Sr2SnS3F2 (Pnma): calculated and measured properties

Volume
- calculated, vdW-DF2: 22.61 Å³/atom
- calculated, HSE06: 21.19 Å³/atom
- calculated, r²SCAN+D3: 20.66 Å³/atom
- calculated, RPBE: 22.9 Å³/atom
- calculated, PBE0: 21.14 Å³/atom
- calculated, PBEsol: 20.38 Å³/atom
- calculated, BLYP: 22.81 Å³/atom
- calculated, r2SCAN: 21.04 Å³/atom
- calculated, AM05: 20.82 Å³/atom
- calculated, PBE: 21.63 Å³/atom
- calculated, OFR2: 20.46 Å³/atom
- calculated, B3LYP: 22.13 Å³/atom
- calculated, HSE06+D3: 20.09 Å³/atom
- calculated, LDA: 19.52 Å³/atom
- expt.: 20.79 Å³/atom (diffraction)